Calculated properties

* indium(II) sulfide (Pnnm, no. 58): r2SCAN volume 24.8 Å³ per atom; vs lab value: volume 23.29 Å³/atom (diffraction)
* Ba2NiTeO6 (Fm-3m): r2SCAN+U elastic shear modulus 77 GPa, Young's modulus 195 GPa
* B<sub>3</sub>BeLaO<sub>7</sub> (Pc, no. 7): r2SCAN mass per unit volume 4.77 g/cm3, signed distance to the hull of all other phases (positive above) -21 meV per atom, atomization energy per atom 6.85 eV per atom
* CdMoSeO6 (P21212): DD-r2SCANH with spin-orbit coupling calculated band gap 5.26 eV
* AgAu<sub>3</sub>O<sub>6</sub> (P1, no. 1), temperature: 300, mass of: O, mass: 64.0: Boltzmann equation in r2SCAN, with O's mass set to 64 directionally averaged κ<sub>L</sub> at 300 K from the r2SCAN phonon BTE with one element's mass altered 13.92 W m⁻¹ K⁻¹, lattice thermal conductivity along the most conductive direction at 300 K (BTE, r2SCAN, atomic mass of one element changed) 17.57 W m⁻¹ K⁻¹, minimum over directions of the lattice thermal conductivity κ<sub>l</sub> at 300 K from r2SCAN Boltzmann transport with mass substitution on one element 7.54 W m⁻¹ K⁻¹, ratio of maximum to minimum directional lattice thermal conductivity at 300 K from the Boltzmann transport equation with r2SCAN and an altered atomic mass for one element 2.33, direction-averaged κ<sub>L</sub> at 300 K without isotope scattering (r2SCAN phonon BTE, modified atomic mass for one element) 13.95 W m⁻¹ K⁻¹, mean relative phonon linewidth at 300 K (BTE, r2SCAN, one element's mass changed) 0.58 %
* MgPd2Tl (Fm-3m): r2SCAN mass per unit volume 10.67 g/cm3, signed distance to the hull of all other phases (positive above) 28 meV per atom, atomization energy per atom 3.45 eV per atom, density of states at the Fermi level 0.36 per eV per atom
* Ga<sub>2</sub>GeO<sub>5</sub> (P2/m, no. 10): r2SCAN mass per unit volume 5.79 g/cm3, signed distance to the hull of all other phases (positive above) 9 meV per atom, atomization energy per atom 4.95 eV per atom; vs lab value: Ga2GeO5 (Pnnm): density 4.98 g/cm³
* CaHfO<sub>8</sub>V<sub>2</sub> (I-4, no. 82), temperature: 300: Boltzmann equation in PET-MAD, on a structure that the potential relaxed and DFT didn't off-diagonal fraction κ<sub>OD</sub>/κ<sub>L</sub> at 300 K (phonon Boltzmann transport, MLFF) 12.73 %, fraction of the scattering of heat-carrying phonons arising from four-phonon (4ph) processes at 300 K in a Boltzmann transport calculation with a machine learning interatomic potential (MLIP) 3.2 %, Λ at κ<sub>cum</sub>/κ<sub>L</sub> = 0.5 (MLP-based phonon BTE, 300 K) 12.8 nm, a-axis lattice thermal conductivity at 300 K (BTE, machine-learned potential) 4.62 W m⁻¹ K⁻¹, b-axis lattice thermal conductivity at 300 K (machine-learned interatomic potential, phonon BTE) 4.62 W m⁻¹ K⁻¹, c-axis κ<sub>lat</sub> at 300 K from Boltzmann transport with a machine-learned force field 2.99 W m⁻¹ K⁻¹
* FeNi<sub>6</sub>Zn (P4/mmm, no. 123): r2SCAN largest site-resolved magnetic moment 3.14 Bohr magnetons, volume magnetization μ<sub>0M</sub> 0.88 T, abs((N_↑ − N_↓)/(N_↑ + N_↓)) at E<sub>F</sub> 37 %, energy advantage of parallel spin alignment over the best alternative arrangement 44 meV per magnetic atom
* ruthenium diarsenide (Cmce, no. 64): rev-vdW-DF2 volume 16.7 Å³ per atom; vs lab value: RuAs2 (Pnnm): volume 16.61 Å³/atom (diffraction)
* Sm7ScMo6O30 (R-3): r2SCAN+U bulk modulus B<sub>0</sub> 139 GPa
* In<sub>2</sub>IrZn (P4<sub>2</sub>/mnm, no. 136), temperature: 300: r2SCAN r2SCAN-BTE phonon thermal conductivity at 300 K, maximised over all directions 3.83 W m⁻¹ K⁻¹, isotopically pure average lattice thermal conductivity at 300 K (r2SCAN, BTE) 3.84 W m⁻¹ K⁻¹, four-phonon contribution to the total scattering rate of heat-carrying phonons at 300 K (BTE, r2SCAN) 7.4 %, phonon mean free path at 50% cumulative lattice thermal conductivity at 300 K (BTE, r2SCAN) 57.4 nm, κ<sub>L</sub> along a at 300 K (BTE, r2SCAN) 3.83 W m⁻¹ K⁻¹, phonon thermal conductivity along b at 300 K from r²SCAN Boltzmann transport calculations 3.83 W m⁻¹ K⁻¹
* Bi<sub>4</sub>Nd<sub>4</sub>O<sub>6</sub>Sr<sub>2</sub>TeY<sub>2</sub> (I4/mmm, no. 139): r2SCAN (remark: 4f moments left out) magnetic moment per atom 0.00 μB/atom
* Li2CrO3 (C2/m): r2SCAN formation energy -2.25 eV per atom
* ZnGaGeN3 (P21), temperature: 300, grain: 1000: r2SCAN r2SCAN-BTE phonon thermal conductivity at 300 K, maximised over all directions 78.89 W m⁻¹ K⁻¹, isotopically pure average lattice thermal conductivity at 300 K (r2SCAN, BTE) 81.48 W m⁻¹ K⁻¹, four-phonon contribution to the total scattering rate of heat-carrying phonons at 300 K (BTE, r2SCAN) 3.5 %, phonon mean free path at 50% cumulative lattice thermal conductivity at 300 K (BTE, r2SCAN) 552.8 nm, κ<sub>L</sub> along a at 300 K (BTE, r2SCAN) 72.71 W m⁻¹ K⁻¹, phonon thermal conductivity along b at 300 K from r²SCAN Boltzmann transport calculations 78.89 W m⁻¹ K⁻¹
* Sr2Te5Cl2 (Cmcm): r2SCAN, for the best-conducting or the mean polarisation energy ħω_pl of the lowest plasma resonance (highest-conductivity or mean polarisation) 4.06 eV